DFT results

* BaCaTi2O6 (P4/mmm, no. 123), under uniaxial strain of +0.75% in the [100] direction: rigid-ion Morse (force field) cell volume per atom 12.1 A^3/atom
* thallium hexafluorosilicate (Tl2SiF6) (Fm-3m, no. 225), -2% biaxial strain parallel to (111): DFT (PBEsol) lowest q = 0 optical phonon frequency ν_opt (minus sign if imaginary) 43.46 1/cm, direction-averaged optical dielectric constant 2.682, orientationally averaged refractive index in the long-wavelength limit 1.638, extraordinary minus ordinary refractive index -0.004; vs experiment: unstrained Tl2SiF6 (Fm-3m): refractive index 1.546 (powder, at 589 nm, grain immersion in white light)
* hcp silver, (0001) in-plane biaxial strain of -3.6%, no out-of-plane cell relaxation: GFN1-xTB (tight binding) (remark: without LO-TO splitting) highest phonon wavenumber at q = 0 (without LO–TO splitting) 186 1/cm
* Ti2CrMoAl12 (P4/mmm, no. 123), under uniaxial strain of +0.75% in the [100] direction: DFT (PBEsol) lattice parameter c 16.70 Å, calculated density 3.913 g/cm3, average nearest-neighbor distance 2.685 Å, d_min(Mo–first shell) 2.685 Å, longest Mo bond length in the first coordination shell 2.855 Å, mean transverse normal strain -0.216 %
* SnSi3 (Fmm2, no. 42), [100]–[001] shear strain: +5.4%: DFT (PBEsol) energy difference ΔE with respect to the unstrained lattice 8.459 meV atom⁻¹, shear stress τ 2.032 GPa
* TaWS3Se (P3m1, no. 156): PBE+D3(BJ) cell volume per atom 18.7 A^3/atom
* Zn2LaTaN4 (I-4m2): DFT (PBEsol) calculated density 8.138 g/cm3, average nearest-neighbor distance 2.155 Å, a-axis length 4.338 Å, lattice parameter c 10.99 Å, mean first-shell distance ⟨R⟩ for the Zn site 2.329 Å
* Cs2PtC2 (P-3m1, no. 164), -1.5% biaxial strain parallel to (10-10): DFT (PBE) (remark: doubtful) hole effective mass (harmonic mean over directions) 0.340 m0
* Fe6PtNi (P4/mmm): DFT (PBEsol) electronic density of states near the Fermi level (within about 0.2 eV) 1.002 states/eV per atom, near-EF spin polarization -56.18 %, highest spin magnetic moment among all atomic sites 2.684 μ_B
* VIn2Ga (P42/mnm): DFT (PBE) a-axis length 6.636 Å, lattice parameter c 8.038 Å
* BiSbTe3, 2D sheet: DFT (PBE) ionization potential (IP) 5.16 eV
* FeNiB2 (Pmc21, no. 26): DFT-LDA heat of formation -0.47 eV atom⁻¹